Calculated properties

formula & symmetry & system & method & remark & result & observed \\
\hline
ordered AlSb0.75P0.25 & P-43m & -3% biaxial strain in the (001) plane & PET-OMat-S+D3(BJ) (machine-learned potential) & - & lowest zone-centre optic mode frequency (negative when imaginary) 57.35 1/cm & - \\
TaS2 & P6_3/mmc & on the lattice of TaSe2 & PBE+D3(BJ) & - & lowest zone-centre optic mode frequency (negative when imaginary) 16.54 1/cm & - \\
BiSbTe3 & P2/m & +2% uniaxial strain along [010] & vdW-DF-cx & doubtful & strain energy 1.808 meV/atom & - \\
Y2TlGaO6 & R3 & - & DFT-PBEsol & - & ΔHf -2.44 eV atom⁻¹ & - \\
NbWS4 & P-6m2 & -0.5% biaxial strain in the (0001) plane & PBE+D3(BJ) & - & εzz (z normal to the (0001) plane) 0.094 % & - \\
TaWS4 & - & isolated sheet, +3.6% biaxial strain in its plane & WC & - & density of electronic states g(E) within roughly 0.2 eV on either side of the Fermi level 0.369 states/eV per atom & - \\
Zr3NbO8 & Pmmm & - & DFT-PBEsol & - & calculated band-gap energy 0.00 eV & - \\
ScNbO4 & P21 & - & DFT-r2SCAN & doubtful & average electron effective mass 2.96 mₑ & - \\
CSi5 & P3m1 & - & DFT-PBEsol & - & ΔHf 0.27 eV atom⁻¹ & - \\
Cd2SeS & P-4m2 & +2% uniaxial strain along [100], other dimensions held & DFT-PBEsol & - & average electron effective mass 0.07 mₑ & - \\
BiNbTe5 & Pm & - & DFT-PBE & - & ⟨dNN⟩ (Bi site, 6-fold coordination) 3.191 Å & - \\
rhombohedral NdOF & - & -1.5% biaxial strain in the (0001) plane & DFT-PBEsol & - & a 3.852 Å; c-axis lattice parameter 19.77 Å; calculated density 7.029 g/cm^3; mean NN distance 2.365 Å; d_min(O–first shell) 2.313 Å; distance from O to its farthest first-shell neighbor 2.336 Å & unstrained NdOF (phase not stated): density 6.69 g/cm³; unstrained NdOF (rhombohedral, R-3m): a = 3.953, c = 19.7 Å (hexagonal axes) \\
Co2NCl & P-4m2 & - & PET-MAD-S 1.6 (machine-learned potential) & - & Hill shear modulus 32.03 GPa; E_Hill 88.09 GPa; elastic tensor component C11 205.1 GPa; elastic tensor component C12 33.86 GPa; elastic tensor component C13 90.53 GPa; elastic tensor component C33 243.2 GPa & - \\
α-quartz-type FePO4 & P3_121 & -1.5% biaxial strain in the (11-20) plane & PBE0 & not the ground state & largest on-site spin moment 4.204 μ_B & FePO4 (Pnma): ordered moment 4.15 μB (for Fe, at 2 K, by neutron diffraction, on a powder) \\
B2NAs & Pmm2 & - & GFN1-xTB (tight binding) & doubtful: it relaxed to a cell whose proportions differ from the given one's by over 8% & atomic volume 12.7 Å³/atom & - \\
TaWCSi & C2/m & - & MACE-MPA-0 (machine-learned potential) & - & Hill shear modulus 92.65 GPa; E_Hill 248.2 GPa; ν (Hill average) 0.339; polycrystalline longitudinal sound velocity 5.415 km s⁻¹; polycrystalline transverse sound velocity 2.670 km s⁻¹; Debye temperature derived from elastic moduli 380.2 K & - \\
Ta2NbVO10 & Pm & -1% biaxial strain in the (100) plane & PET-OMat-S (machine-learned potential) & - & atomic volume 13.7 Å³/atom & - \\
TaMoN2 & P4/mmm & - & PET-OMat-S (machine-learned potential) & - & K0 326 GPa & - \\
ZnPbSTe & R3m & - & DFT-PBEsol & - & lowest zone-centre optic mode frequency (negative when imaginary) 40.99 1/cm & - \\
ordered Cd0.5Zn0.5S & P-4m2 & -4.5% biaxial strain in the (001) plane, other dimensions held & DFT-PBE & - & strain energy 43.55 meV/atom; average in-plane stress (tensile positive) -7.102 GPa & - \\
Ta3W2Ru5 & P4/mmm & - & revTPSS & doubtful: it includes the strain energy of another functional's geometry & ΔHf -0.09 eV atom⁻¹ & - \\
BaSrScTaO6 & P4_2/mmc & - & DFT-PBE & doubtful: it includes the strain energy of another functional's geometry & ΔHf -3.17 eV atom⁻¹ & - \\
CdAl2SiO6 & P-3m1 & - & PBE+D3(BJ) & - & calculated density 4.431 g/cm^3; mean NN distance 1.836 Å; a 2.955 Å; c-axis lattice parameter 14.39 Å; ⟨dNN⟩ (Cd site, 6-fold coordination) 2.255 Å & - \\
SnHfS4 & P3m1 & - & PET-OMat-S+D3(BJ) (machine-learned potential) & - & ΔHf -1.12 eV atom⁻¹ & - \\
ordered MoS1.5Se0.5 & P3m1 & +3% uniaxial strain along [1-100] & MACE-MPA-0+D3(BJ) (machine-learned potential) & without LO-TO splitting & highest optical phonon frequency at Γ 467 1/cm & - \\
Al4Br7 & R-3m & - & DFT-r2SCAN & - & atomic volume 32.2 Å³/atom & - \\
TiMoS4 & P-6m2 & - & PBE+D3(BJ) & - & atomic volume 17.7 Å³/atom & - \\
3C-SiC & F-43m & +2% biaxial strain in the (111) plane, other dimensions held & DFT-PBE & - & strain energy 14.24 meV/atom; average in-plane stress (tensile positive) 10.68 GPa & - \\
Mn2SbBr & R3m & on the lattice of Mn2AsBr & rev-vdW-DF2 & - & calculated band-gap energy 0.00 eV & - \\
SrLa2SnO6 & R32 & - & PW91 & doubtful: it includes the strain energy of another functional's geometry & ΔHf -2.61 eV atom⁻¹ & - \\
Cu2AlGaO4 & P-3m1 & - & PBE+U & - & average electron effective mass 0.44 mₑ & - \\
La2Pd3IrSi4 & P4mm & - & DFT-PBE & - & calculated density 8.129 g/cm^3; mean NN distance 2.617 Å; a 4.313 Å; c-axis lattice parameter 9.902 Å; Si-site bond distance averaged over the first neighbor shell 2.488 Å & - \\